DFT results

| Formula | Symmetry | Case | Theory | Result | measured |
|---|---|---|---|---|---|
| monoclinic Sn2HfS2Se4 | C2/m | ultrathin sheet, 2 layers thick | HISS+SOC | theoretical minimum direct energy gap 1.829 eV | - |
| orthorhombic ordered Rb0.5Li0.5Cl | Cmcm | (100)-oriented surface, 8.2 Å thick layer | HSEsol | theoretical minimum direct energy gap 5.882 eV | - |
| monoclinic ordered In0.4Al0.6As | Cm | (010)-oriented surface, 6.2 Å thick layer | mBEEF | theoretical minimum direct energy gap 1.022 eV | - |
| CdZn4S2Te3 | Cm | (010) surface, 4.2 Å film | HISS | theoretical minimum direct energy gap 3.690 eV | - |
| tetragonal VZn2AcN4 | I-42m | (100)-oriented surface, 5.3 Å thick layer | HSE06 | theoretical minimum direct energy gap 1.365 eV | - |
| tetragonal CuBaSeF | P4/nmm | (100)-oriented surface, 6.2 Å thick layer | r2SCAN | theoretical minimum direct energy gap 1.611 eV | bulk CuBaSeF (P4/nmm): band gap = 3.0 eV (optical measurement) |
| orthorhombic ordered In0.6Ga0.2Al0.2Sb | Imm2 | (100)-oriented surface, 9.0 Å thick layer | HSE06 | theoretical minimum direct energy gap 1.137 eV | - |
| BeCu2I4 | I-42m | (101) surface, 15.8 Å film | HSE06 | theoretical minimum direct energy gap 3.868 eV | - |
| SrYAuSe3 | - | (010) film, about 8 Å thick (on the ordered crystal's own axes) | HSE06 | theoretical minimum direct energy gap 2.721 eV | - |
| Li2SrSnSe4 | I-42m | - | HSE06 | theoretical minimum direct energy gap 2.636 eV | - |
| tetragonal ZrGeO4 | I4_1/a | (101)-oriented surface, 8.8 Å thick layer | LDA | theoretical minimum direct energy gap 3.299 eV | - |
| Ba2MgAl2As4 | C2/m | (010) surface, 8.1 Å film | r2SCAN+rVV10 | theoretical minimum direct energy gap 0.385 eV | - |
| SrAgBi | P63mc | (11-20) surface, 4.9 Å film | HISS | theoretical minimum direct energy gap 0.705 eV | - |
| tetragonal ZnCu2I4 | I-42m | (101)-oriented surface, 21.3 Å thick layer | HSE06 | theoretical minimum direct energy gap 3.233 eV | ZnCu2I4 (I-42m): band gap = 3.1 eV (film, optical absorption) |
| h-BN | P6_3/mmc | ultrathin sheet, layer number N = 1 | HSEsol | theoretical minimum direct energy gap 6.059 eV | BN (hexagonal (h-BN), P63/mmc): smallest direct gap = 6.4 eV (film, 300 K, photocurrent spectroscopy) |
| monoclinic Al3Ga3Sb2PAs3 | Cm | (010)-oriented surface, 18.4 Å thick layer | HSE06 | theoretical minimum direct energy gap 1.670 eV | - |
| ZrP2O6F2 | P-3m1 | sheet, 1 layer | HSE06+D3 | theoretical minimum direct energy gap 6.155 eV | - |
| tetragonal AlGa2NP2 | I-4m2 | (100)-oriented surface, 7.3 Å thick layer | AM05 | theoretical minimum direct energy gap 0.641 eV | - |
| rhombohedral ordered Mg0.4Zn0.6S0.8Te0.2 | R3m | (11-20)-oriented surface, 5.9 Å thick layer | HSE12+SOC | theoretical minimum direct energy gap 3.377 eV | - |
| trigonal ordered In0.5Ga0.5P0.25Sb0.75 | P3m1 | (11-20)-oriented surface, 4.3 Å thick layer | HISS+SOC | theoretical minimum direct energy gap 2.161 eV | - |
| monoclinic ordered Sn0.5Ge0.25Si0.25 | P2_1/m | (010)-oriented surface, H-capped slab of thickness 6.4 Å | HSE06 | theoretical minimum direct energy gap 2.040 eV; surface energy referenced to the bulk and molecular H2 0.314 J m⁻² | - |
| rhombohedral Zn2HgS2Se | R3m | (11-20)-oriented surface, 3.9 Å thick layer | HISS | theoretical minimum direct energy gap 3.635 eV | - |
| BaBiBO4 | C2/m | (110) surface, 9.5 Å film | HSE06 | theoretical minimum direct energy gap 3.816 eV | - |
| monoclinic Cu2GeO3 | Cc | - | vdW-DF2 | theoretical minimum direct energy gap 0.264 eV | - |
| tetragonal CdBeSe2 | I-42d | - | HSEsol | theoretical minimum direct energy gap 2.679 eV | - |
| monoclinic ordered In0.5Ga0.5S0.25Se0.75 | Pm | ultrathin sheet, 2 layers thick | HSE06+D3 | theoretical minimum direct energy gap 2.136 eV | - |
| trigonal Cs2Sb2Al2O7 | P-3m1 | (10-11)-oriented surface, 8.7 Å thick layer | HSE06 | theoretical minimum direct energy gap 3.079 eV | - |
| ZrSn2SSe5 | Cm | sheet, 1 layer | HSE12s | theoretical minimum direct energy gap 1.571 eV | - |
| hexagonal WN2 | P6_422 | - | HISS | theoretical minimum direct energy gap 2.222 eV | - |
| hexagonal Ga2CuAuO4 | P-6m2 | - | mBEEF | theoretical minimum direct energy gap 1.875 eV | - |
| monoclinic PdGeSe4 | P2/m | ultrathin sheet, 2 layers thick | HSE12s | theoretical minimum direct energy gap 0.989 eV | - |
| monoclinic CdPbOCl2 | P2_1/c | - | HSEsol | theoretical minimum direct energy gap 4.349 eV | - |